Simulation summary

compound; space group; case; theory; volume per atom [Å^3/atom]; experimental value
MnCoRhSb; F-43m, cubic; -; r2SCAN meta-GGA; 14.7; -
BaIrIn2; Cmcm, orthorhombic; spin polarisation off; r2SCAN meta-GGA; 26.3; BaIrIn2 (Cmcm): volume = 25.71 Å³/atom (diffraction)
Li2Ni3RuO8; P-1; -; r2SCAN+U; 10.0; -
SrCa2P2; P-3m1, trigonal; -; LAK; 28.9; -